compound  symmetry  system  measured  method  result
rhombohedral Hf2Y  R-3m, rhombohedral  -  -  PBE  D(E) averaged from about 0.2 eV below to about 0.2 eV above E_F 1.200 states/eV per atom; mean magnitude of the group velocity on the Fermi surface 2.977 10⁵ m/s
cubic FeAl  Pm-3m, cubic  -  ordered moment 0 μB (for Fe)  r2SCAN  D(E) averaged from about 0.2 eV below to about 0.2 eV above E_F 1.030 states/eV per atom; mean magnitude of the group velocity on the Fermi surface 3.195 10⁵ m/s; spin polarization P close to the Fermi level -81.60 %; largest atomic spin magnetic moment 0.865 μ_B
cubic FeLi3  Pm-3m, cubic  -  -  PBEsol  D(E) averaged from about 0.2 eV below to about 0.2 eV above E_F 1.354 states/eV per atom; mean magnitude of the group velocity on the Fermi surface 1.854 10⁵ m/s; spin polarization P close to the Fermi level -71.03 %; largest atomic spin magnetic moment 2.881 μ_B
half-Heusler MgAuSn  -  -  -  SCAN  D(E) averaged from about 0.2 eV below to about 0.2 eV above E_F 0.331 states/eV per atom; mean magnitude of the group velocity on the Fermi surface 10.41 10⁵ m/s
WNbCSi  R3m  -  -  PBEsol  D(E) averaged from about 0.2 eV below to about 0.2 eV above E_F 0.775 states/eV per atom; mean magnitude of the group velocity on the Fermi surface 4.026 10⁵ m/s
fcc Ir  -  -  -  LDA  D(E) averaged from about 0.2 eV below to about 0.2 eV above E_F 0.912 states/eV per atom; mean magnitude of the group velocity on the Fermi surface 7.930 10⁵ m/s
NbSe2  -  2D form, isotropic in-plane strain of +1.2%  -  PBEsol  D(E) averaged from about 0.2 eV below to about 0.2 eV above E_F 0.884 states/eV per atom; strain energy 3.375 meV atom⁻¹; mean in-plane 2D stress (positive = tensile) 1.456 N/m
trigonal SbAuPdSn  P3m1, trigonal  -  -  PBE  D(E) averaged from about 0.2 eV below to about 0.2 eV above E_F 0.418 states/eV per atom; mean magnitude of the group velocity on the Fermi surface 8.440 10⁵ m/s